Calculated properties

We ran r2SCAN on a slab model of the (001) surface of Ni2PtCo2 (t_film ≈ 8 Å, surface ∥ parent {110}_tet, Fe replacing the outermost Co) and found that its net magnetic moment μ is 1.42 μ_B/atom. When the (11-20) surface of Co2Ni7 (space group P-31m) (8.5 Å film) is calculated with LDA, the net magnetic moment μ is 0.88 μ_B/atom. We ran HSE06 on the Ti2V2O7(010) surface (space group P-1, no. 2) (10.0 Å thick) and found that its net magnetic moment μ is 0.36 μ_B/atom. We ran r2SCAN+D3(BJ) on a nanosheet of SnVSSe3 (space group Pm, no. 6) (2 ML) (remark: doubtful: the cells may differ in a second way, such as a distortion that only some of them made, so their differences needn't come from the stated change) and found that its net magnetic moment μ is 0.19 μ_B/atom. We ran PBEsol on CuHgO2 (space group C2/m) and found that its net magnetic moment μ is 0.10 μ_B/atom. We ran MVS on the (0001) surface of VPd3 (space group P63/mmc) (8.8 Å film) and found that its net magnetic moment μ is 0.41 μ_B/atom. We ran BEEF-vdW on a slab model of the (001) surface of Co2Mn3 (t_film ≈ 9 Å, surface ∥ parent {11-21}_hex, Fe replacing the outermost Co) (remark: doubtful) and found that its net magnetic moment μ is 0.83 μ_B/atom. We ran HSE06+D3(BJ) on SnVW2S8 (space group Imm2, no. 44) and found that its net magnetic moment μ is 0.09 μ_B/atom. When the (100) surface of Cu2MnSiS4 (space group I-42m) (7.9 Å film) is calculated with HSE06, the net magnetic moment μ is 0.58 μ_B/atom. When Pt10Mn2AsP (space group I4/mmm, no. 139) is calculated with r2SCAN, the net magnetic moment μ is 0.68 μ_B/atom. When CuNi3Fe2 (space group P4/mmm, no. 123) is calculated with PBEsol+SOC, the net magnetic moment μ is 1.12 μ_B/atom. We ran PBEsol on the CmAs(001) surface (space group Fm-3m, no. 225) (14.5 Å thick) and found that its net magnetic moment μ is 3.49 μ_B/atom. We ran PBEsol on AlMn5Nb4 (space group P4/mmm, no. 123) and found that its net magnetic moment μ is 0.12 μ_B/atom. When the VBaF6(11-20) surface (space group R-3m, no. 166) (11.1 Å thick) is calculated with PBEsol, the net magnetic moment μ is 0.12 μ_B/atom. When the MnMgF4(001) surface (space group C2/c, no. 15) (3.6 Å thick) is calculated with vdW-DF2, the net magnetic moment μ is 0.83 μ_B/atom. We ran r2SCAN on the (100) surface of WRhNi6 (space group I4/mmm) (7.3 Å film) and found that its net magnetic moment μ is 0.20 μ_B/atom. When the GaCrTaC(11-20) surface (space group P-3m1, no. 164) (7.5 Å thick) is calculated with HSE06, the net magnetic moment μ is 0.77 μ_B/atom. We ran r2SCAN on Mo2BaO6 (space group P-31m, no. 162) and found that its net magnetic moment μ is 0.22 μ_B/atom. When the (100) facet of CuZrF6 (copper(II) hexafluorozirconate) (space group C2/m, no. 12) (8.6 Å thick) is calculated with r2SCAN, the net magnetic moment μ is 0.12 μ_B/atom. We ran r2SCAN on a slab model of the (110) surface of AlCo2Mn (thickness ≈ 10 Å, Zn substituted for the outermost Al) and found that its net magnetic moment μ is 1.36 μ_B/atom. When the CeCsS2(11-20) surface (space group R-3m, no. 166) (4.2 Å thick) is calculated with vdW-DF-cx+SOC, the net magnetic moment μ is 0.24 μ_B/atom. When the CuCeOS(100) surface (space group P4/nmm, no. 129) (3.8 Å thick) is calculated with vdW-DF2, the net magnetic moment μ is 0.25 μ_B/atom. When AlCu6Co (space group R-3m, no. 166) is calculated with r2SCAN, the net magnetic moment μ is 0.24 μ_B/atom. When In2CuMn (space group P4/mmm, no. 123) is calculated with PBEsol, the net magnetic moment μ is 0.73 μ_B/atom. When PuSb (space group Fm-3m) is calculated with optB86b-vdW, the net magnetic moment μ is 2.50 μ_B/atom. When PuSb (Fm-3m) is measured, the saturation moment per atom is 0.34 μB (single crystal, 5 K, SQUID magnetization). When the Fe7Mn(100) surface (space group I4/mmm, no. 139) (5.9 Å thick) is calculated with PBEsol (remark: doubtful), the net magnetic moment μ is 1.77 μ_B/atom. We ran r2SCAN on Ni2Fe2Zr7Hf5 (space group C2, no. 5) and found that its net magnetic moment μ is 0.12 μ_B/atom. We ran r2SCAN on the Co4FeGe(110) surface (space group C2/m, no. 12) (12.6 Å thick) and found that its net magnetic moment μ is 1.56 μ_B/atom. When the (10-10) surface of Sr2Ni3 (space group P-3m1) (3.5 Å film) is calculated with r2SCAN, the net magnetic moment μ is 0.35 μ_B/atom. When MnAgSe2 (space group R3m, no. 160) is calculated with PBEsol (remark: not the ground state), the net magnetic moment μ is 0.95 μ_B/atom. When a nanosheet of Fe2Te (space group P-3m1, no. 164) (2 ML) is calculated with LDA, the net magnetic moment μ is 0.89 μ_B/atom. We ran SOGGA on CoIrTi4 (space group P4/mmm, no. 123) and found that its net magnetic moment μ is 0.04 μ_B/atom.